Computed values

| Crystal | Space group | Case | Theory | Result | expt. |
|---|---|---|---|---|---|
| melilite-type Sr2CdGe2OS6 | - | on the r2SCAN structure | G0W0 from PBE | computed minimum direct energy gap 4.07 eV | band gap = 3.13 eV (powder, 295 K, diffuse reflectance) |
| demicheleite-(Cl) (BiSCl) | Pnma | - | HSE | atomic volume 28 Å^3/atom | volume = 25.33 Å³/atom (diffraction) |